Compound	Symmetry	System	Functional	Remark	Result	experiment
V₂Rh	C2/m, no. 12	-	DFT (LDA)	-	DOS near EF (about ±0.4 eV) 1.077 states/eV per atom	-
ScAlTe₂	P6̄m2, no. 187	2/2 superlattice	r²SCAN+D3(BJ)-ATM	-	DOS near EF (about ±0.4 eV) 0.483 states/eV per atom	-
BaNiS3	P63/mmc	-	DFT-PBEsol	-	DOS near EF (about ±0.4 eV) 0.510 states/eV per atom	-
HfFe2Al	Fm-3m	-	DFT-PBEsol	-	DOS near EF (about ±0.4 eV) 1.027 states/eV per atom; DOS spin polarization near EF -46.31 %; largest on-site spin moment 0.492 μB	-
MgHf₂In	P4/mmm, no. 123	-	BLYP	-	DOS near EF (about ±0.4 eV) 0.841 states/eV per atom	-
TaSeS	R3̄m, no. 166	4/4 superlattice	MS-B86bl	-	DOS near EF (about ±0.4 eV) 0.473 states/eV per atom	-
C15 Laves phase TaV₂	-	-	DFT (r2SCAN)	-	DOS near EF (about ±0.4 eV) 1.393 states/eV per atom; Voigt–Reuss–Hill shear modulus 33.79 GPa; polycrystalline Young's modulus (Hill) 96.15 GPa; C11 267.2 GPa; C12 177.2 GPa; C44 27.85 GPa	shear modulus = 47.8 GPa (10 K, resonant ultrasound spectroscopy); TaV2 (alloy, Im-3m): Young's modulus = 143.8 GPa (295 K, resonant ultrasound spectroscopy)
Sc₆AsPS₄	Pmmm, no. 47	1/1 superlattice	DFT-PBEsol	-	DOS near EF (about ±0.4 eV) 0.424 states/eV per atom	-
U2CuNiP4	P-4m2	1 + 1 superlattice	AM05	-	DOS near EF (about ±0.4 eV) 1.335 states/eV per atom; DOS spin polarization near EF 61.32 %; largest on-site spin moment 1.464 μB	-
AgCu₂I₂Br₂	Cmm2, no. 35	1/1 superlattice	vdW-DF3-opt2	doubtful: the average over energy may be far from the value at the Fermi level itself, and can even change the other way	DOS near EF (about ±0.4 eV) 0.794 states/eV per atom	-
ordered CaGa₂Sn₀.₅Ge₀.₅	Cmmm, no. 65	-	WC	-	DOS near EF (about ±0.4 eV) 0.440 states/eV per atom	-
Mn₂FeGe₃	Cmmm, no. 65	-	DFT (r2SCAN)	-	DOS near EF (about ±0.4 eV) 0.405 states/eV per atom; DOS spin polarization near EF -13.13 %; largest on-site spin moment 2.398 μB	-
Sr₃Pb₃Sn₂O₂	R3̄m, no. 166	2/2 superlattice	DFT (r2SCAN)	-	DOS near EF (about ±0.4 eV) 0.272 states/eV per atom	-
Ti2CoRhCu2	C2/m	2 + 2 superlattice	DFT (r2SCAN)	-	DOS near EF (about ±0.4 eV) 0.443 states/eV per atom	-
NiPtAuZn	P4/mmm, no. 123	1/1 superlattice	WC	-	DOS near EF (about ±0.4 eV) 0.944 states/eV per atom; DOS spin polarization near EF -11.41 %; largest on-site spin moment 0.175 μB	-
Cu₃FeSe₂S₂	P4̄2m, no. 111	2/2 superlattice	hybrid DFT (HSE06)	-	DOS near EF (about ±0.4 eV) 0.355 states/eV per atom; DOS spin polarization near EF 83.91 %; largest on-site spin moment 3.514 μB	-
PtAuAg2	R-3m	4 + 4 superlattice	DFT (r2SCAN)	-	DOS near EF (about ±0.4 eV) 0.330 states/eV per atom	-
HfTaO₄	P2/m, no. 10	-	DFT (LDA)	-	DOS near EF (about ±0.4 eV) 0.617 states/eV per atom	-
MgSc2O	R-3m	-	HISS	-	DOS near EF (about ±0.4 eV) 0.452 states/eV per atom	-
Ti₃V₃MoFe	R3, no. 146	1/1 superlattice	v2-sregTM	-	DOS near EF (about ±0.4 eV) 1.176 states/eV per atom	-
Ni2Al3	I4/mmm	-	DFT (LDA)	-	DOS near EF (about ±0.4 eV) 0.280 states/eV per atom	-
HfFeIr₂Co₂AlGa	P4̄m2, no. 115	1/1 superlattice	DFT-PBEsol	-	DOS near EF (about ±0.4 eV) 0.675 states/eV per atom; DOS spin polarization near EF -36.35 %; largest on-site spin moment 2.977 μB	-
CrFePt₆	P4/mmm, no. 123	1/1 superlattice	DFT-PBEsol	-	DOS near EF (about ±0.4 eV) 1.220 states/eV per atom; DOS spin polarization near EF 11.46 %; largest on-site spin moment 3.242 μB; orbital magnetic moment of the most magnetic element 0.079 μB	-
Ag₂SnAsSe₄	P1, no. 1	-	r²SCAN+rVV10	-	DOS near EF (about ±0.4 eV) 0.375 states/eV per atom	-
ordered Ta₀.₅Nb₁.₅CoNi	I4mm, no. 107	1/1 superlattice	DFT (LDA)	-	DOS near EF (about ±0.4 eV) 0.905 states/eV per atom	-
V₂CSn MAX phase	P6₃/mmc, no. 194	-	DFT (r2SCAN)	-	DOS near EF (about ±0.4 eV) 0.731 states/eV per atom	-
Zr₂Mn₂GaGeC₂	P6̄m2, no. 187	1/1 superlattice	MS1	-	DOS near EF (about ±0.4 eV) 0.381 states/eV per atom; DOS spin polarization near EF -9.39 %; largest on-site spin moment 1.672 μB	-
PdRhAl₄	P4/mmm, no. 123	1/1 superlattice	hybrid DFT (HSE06)	-	DOS near EF (about ±0.4 eV) 0.354 states/eV per atom	-
RhAl₄	I4/m, no. 87	-	DFT (LDA)	doubtful: the average over energy may be far from the value at the Fermi level itself, and can even change the other way	DOS near EF (about ±0.4 eV) 0.385 states/eV per atom	-
TaVIr₂	P4/mmm, no. 123	3/3 superlattice	DFT-PBEsol	-	DOS near EF (about ±0.4 eV) 0.939 states/eV per atom	-
Ge₂SnPbC₂	Imm2, no. 44	1/1 superlattice	DFT (r2SCAN)	doubtful: the cells may differ in a second way, such as a distortion that only some of them made, so their differences needn't come from the stated change	DOS near EF (about ±0.4 eV) 0.248 states/eV per atom	-
ordered InAs₀.₅P₀.₅	P4/mmm, no. 123	1/1 superlattice	SOGGA	-	DOS near EF (about ±0.4 eV) 0.497 states/eV per atom	-